Simulation summary

[r2SCAN] YCuC (P63/mmc): calculated energy gap = 0.00 eV
[r2SCAN+rVV10] orthorhombic YSeBr (Pmmn): calculated energy gap = 2.70 eV
[HSE06] cubic NaLiBa2F6 (Fm-3m): calculated energy gap = 8.48 eV
[r2SCAN] hexagonal Re2Os4AlB5 (P-6m2): calculated energy gap = 0.00 eV
[evGW0] hexagonal KZnAs (P-6m2): calculated energy gap = 1.23 eV
[r2SCAN+rVV10] monoclinic Tl2Se3Cl2 (C2): calculated energy gap = 1.83 eV
[HSE06] monoclinic KSbCl2F2 (P2_1/m): calculated energy gap = 4.78 eV
[r2SCAN] hexagonal NaAs3F10 (P6_3): calculated energy gap = 5.98 eV
[HSE06] monoclinic BaNb2O6 (C2/m): calculated energy gap = 5.07 eV; vs observed: BaNb2O6 (C2221): band gap 3.84 eV (powder, diffuse reflectance)
[HSE06] 2H-LiTaS2 (P6_3/mmc): calculated energy gap = 1.14 eV
[HSE06] monoclinic BaCa2PN (Cc): calculated energy gap = 1.91 eV
[r2SCANh] rhombohedral KBi3O6 (R3): calculated energy gap = 1.91 eV